HfTi2WO8 [Imm2] was studied in WC (remark: doubtful: it includes the strain energy of another functional's geometry), where its ΔE_f equals -2.97 eV/atom. Mn2CsP2 [I4/mmm] was studied in r2SCAN meta-GGA (remark: doubtful: the run may have ended in a false, metastable or unconverged electronic or spin state), where its density of states within about 0.2 eV of the Fermi energy equals 0.576 states/eV per atom, its spin polarization around the Fermi energy equals -21.75 % and its highest spin magnetic moment among all atomic sites equals 2.183 Bohr magnetons. Measurements on it find an ordered moment of 2.94 μB (for Mn, 3.5 K, neutron powder diffraction). Si2CGe [Cm] (-1.2% (010) biaxial strain) was studied in DFT (PBEsol) (remark: doubtful), where its elastic strain energy equals 2.933 meV per atom. Within PET-OMat-S (machine-learned potential), TiSiC2 [R3m] (+1% [0001] uniaxial strain) is found to have a softest optical mode frequency at q = 0 (negative if unstable) of 155.4 cm⁻¹. Within DFT (PBEsol), Nb2Ti2ZrHfN6 [P3m1] (-2.4% (0001) biaxial strain) is found to have a lattice strain Δd/d_0 of the (0001) planes of 2.195 %. Ru4GeSi3 [R3] was studied in PW91 (remark: doubtful: it includes the strain energy of another functional's geometry), where its ΔE_f equals -0.50 eV/atom. Ta5VC6 [P-3m1] (with the lattice vectors of ZrTa5C6) was studied in DFT (PBEsol), where its density of states within about 0.4 eV of the Fermi energy equals 0.381 states/eV per atom. Within PET-OMat-S (machine-learned potential), In4Al2N3Sb3 [Cm] is found to have a mean atomic volume of 23.2 Å³ per atom. Within rev-vdW-DF2, PtSeTe [P3m1] is found to have a ΔE_f of -0.37 eV/atom. CuAuHf4 [C2/m] (-3% (001) biaxial strain) was studied in PBEsol+SOC, where its density of states within about 0.2 eV of the Fermi energy equals 0.496 states/eV per atom. Hf2SrBaO6 [P4/mmm] was studied in HSEsol, where its calculated smallest direct gap equals 5.199 eV. NiCo6Ca3B2 [R-3m] was studied in DFT (PBE), where its ΔE_f equals -0.10 eV/atom. Within MACE-MPA-0 (machine-learned potential), AgCu4NiSn2 [Pm] (+1.6% biaxial strain in the (010) plane) is found to have an elastic strain energy of 2.978 meV per atom and a half-trace of the in-plane stress tensor (compression negative) of 1.894 GPa. YGeSbTe4 [I-4m2] was studied in SevenNet-0 (machine-learned potential), where its softest optical mode frequency at q = 0 (negative if unstable) equals -78.23 cm⁻¹. Within DFT (PBE), T-lanthanum cuprate [I4/mmm] (+2% (001) biaxial strain) is found to have an elastic strain energy of 7.132 meV per atom and a half-trace of the in-plane stress tensor (compression negative) of 4.189 GPa. An ultrathin sheet of zirconium molybdate (+3.2% in-plane uniaxial strain perpendicular to the shortest lattice vector) was studied in DFT (PBEsol), where its electron affinity (EA) equals 5.55 eV. Within MACE-MPA-0 (machine-learned potential), Al2CuTi3 [P2/m] (+1% (001) biaxial strain) is found to have a mean atomic volume of 15.8 Å³ per atom. Within PBE+D3(BJ), Ga4Te3Se [P3m1] is found to have a Hill-averaged shear modulus G_H of 17.40 GPa, a Hill Young's modulus E_H of 43.28 GPa, an elastic stiffness constant C11 of 75.21 GPa, an elastic stiffness constant C12 of 19.38 GPa and an elastic stiffness constant C13 of 10.97 GPa. AgTi2 [I4/mmm] (at 1.5 GPa) was studied in DFT (PBEsol), where its lattice parameter a equals 2.878 Å, its c-axis lattice parameter equals 11.85 Å, its density equals 6.892 g/cm^3 and its mean nearest-neighbour distance equals 2.797 Å. Experiment gives AgTi2 (MoSi2 type (C11b), I4/mmm) at ambient pressure a = 2.95 Å. Within GLLB-SC, WMo4S10 [Cm] (+3% biaxial strain in the (100) plane) (remark: doubtful) is found to have a conduction-band effective mass of 0.58 mₑ. Within SevenNet-0 (machine-learned potential), ScInN2 [P4/mmm] (at 6 GPa) is found to have a bulk elastic modulus of 206 GPa. Within HSE06 hybrid DFT, InSc4YN6 [Cm] (-1% (100) biaxial strain) is found to have a calculated smallest direct gap of 1.610 eV. Within PET-OMat-S (machine-learned potential), TaVN2 [P3m1] is found to have a Hill-averaged shear modulus G_H of 34.34 GPa, a Hill Young's modulus E_H of 97.96 GPa, an elastic stiffness constant C11 of 258.7 GPa, an elastic stiffness constant C12 of 192.3 GPa, an elastic stiffness constant C13 of 196.9 GPa and an elastic stiffness constant C33 of 322.2 GPa. LiTaO3 [R-3c] (+4.5% biaxial strain in the (0001) plane) was studied in TASK, where its calculated smallest direct gap equals 4.059 eV. In experiments on unstrained LiTaO3 (R3c), the smallest direct gap is 4.9 eV (298 K). Within PBE+D3(BJ), LiAgS [Cmcm] is found to have a calculated electronic band gap of 1.46 eV. Within r2SCAN meta-GGA, C54 titanium disilicide (at 1.5 GPa) is found to have a lattice parameter a of 4.767 Å, a b-axis lattice constant of 8.205 Å, a c-axis lattice parameter of 8.497 Å, a density of 4.159 g/cm^3, a mean nearest-neighbour distance of 2.521 Å and a distance from silicon to the closest atom in its first coordination shell of 2.513 Å. When TiSi2 (Fddd) is measured, a = 4.8, b = 8.268, c = 8.552 Å (diffraction, on the paper's own axes). When TiSi2 (Fddd) at ambient pressure is measured, the density is 4.1 g/cm³. Within DFT (PBE), Ru2TaTi [Fm-3m] (with the lattice vectors of TiTaMo2) is found to have a mean nearest-neighbour distance of 2.772 Å and a mean Ru-site bond distance (CN = 8) of 2.772 Å. Within SevenNet-l3i5 (machine-learned potential), Zr2GeO6 [I4/mmm] is found to have a softest optical mode frequency at q = 0 (negative if unstable) of -212.2 cm⁻¹. ReVTa [Imma] (-1% [001] uniaxial strain) was studied in DFT (PBEsol), where its lattice parameter a equals 5.051 Å, its b-axis lattice constant equals 5.164 Å, its c-axis lattice parameter equals 7.042 Å, its density equals 15.12 g/cm^3, its mean nearest-neighbour distance equals 2.655 Å and its distance from rhenium to the closest atom in its first coordination shell equals 2.522 Å. CuAl2 [P-3m1] (+2% biaxial (0001) strain at constant perpendicular cell length) was studied in WC (remark: doubtful), where its elastic strain energy equals 7.712 meV per atom. zinc-blende CdTe [F-43m] was studied in GW (G0W0 from PBE), where its calculated smallest direct gap equals 1.433 eV. When it is measured, the band gap is 1.45 eV (cubic). Within r2SCAN meta-GGA, weberite-type CrCuNa2F7 [Imma] is found to have a total magnetic moment per atom of 0.18 Bohr magnetons per atom.